{"formula": "RbNaHg2Br6", "sg": "R-3", "case": "(11-20) slab, 3.6-Å-thick slab", "xc": "HSE12s+SOC", "remark": "doubtful: the cells may differ in a second way, such as a distortion that only some of them made, so their differences needn't come from the stated change", "ionization potential [eV]": 7.20}
{"formula": "Al2SiSe", "sg": "I-42d", "case": "(110) surface, 8.0 Å film", "xc": "HSE06", "ionization potential [eV]": 5.47}
{"formula": "Mo5S7SeTe2", "case": "I substituting for Te (site 2 of 2) in a sheet, 16.7% I", "xc": "r2SCAN", "remark": "doubtful", "ionization potential [eV]": 4.62}
{"formula": "GeSe", "sg": "R-3m", "case": "free-standing 2D crystal, 3L", "experimental value": "GeSe (orthorhombic (GeS-type, Pnma)): ionisation energy = 5.47 eV (photoemission)", "xc": "HSE06", "remark": "doubtful", "ionization potential [eV]": 4.04}
{"formula": "MgMnF4", "sg": "C2/c", "case": "(010) slab, 10.8-Å-thick slab", "xc": "HSE06", "ionization potential [eV]": 7.71}
{"formula": "KNaLaNbO5", "sg": "P4/nmm", "case": "(100) slab, 11.5-Å-thick slab", "xc": "HSE06", "ionization potential [eV]": 5.04}
{"formula": "Ba2MgAl2As4", "sg": "C2/m", "case": "(010) slab, 8.1-Å-thick slab", "xc": "HSE12", "ionization potential [eV]": 3.76}
{"formula": "SrPS4", "sg": "P-1", "case": "(001) slab, 14.9-Å-thick slab", "xc": "HSE06", "ionization potential [eV]": 6.80}
{"formula": "KIrS2", "sg": "R3m", "case": "(11-20) slab, 9.2-Å-thick slab", "xc": "r²SCAN-L", "ionization potential [eV]": 3.36}
{"formula": "BaSrZnP2", "sg": "Cmc21", "case": "(100) slab, 6.4-Å-thick slab", "xc": "sX-LDA", "ionization potential [eV]": 3.88}
{"formula": "PbSbO2I", "case": "film with its surfaces parallel to the (110) planes, thickness: approx. 11 Å, indexing: ordered cell, substitution: Cl for outermost I", "xc": "rMS-RPBEl", "ionization potential [eV]": 5.63}
{"formula": "ordered CdSe0.8Te0.2", "sg": "I-4", "case": "(100) slab, 4.9-Å-thick slab", "xc": "PBEsol", "ionization potential [eV]": 5.60}
{"formula": "BeTl2SiTe4", "sg": "I-42m", "case": "(100) slab, 12.5-Å-thick slab", "xc": "r2SCAN", "ionization potential [eV]": 5.57}
{"formula": "InAl3As3Sb", "sg": "Cm", "case": "(010) slab, 4.2-Å-thick slab", "xc": "r²SCAN+D3(BJ)", "ionization potential [eV]": 5.64}
{"formula": "SrAsH", "sg": "P21/m", "case": "(110) surface, 15.8 Å film", "xc": "LDA", "ionization potential [eV]": 3.81}
{"formula": "SrBi2O4", "sg": "R-3m", "case": "free-standing 2D crystal, 2L", "xc": "rVV10", "ionization potential [eV]": 4.60}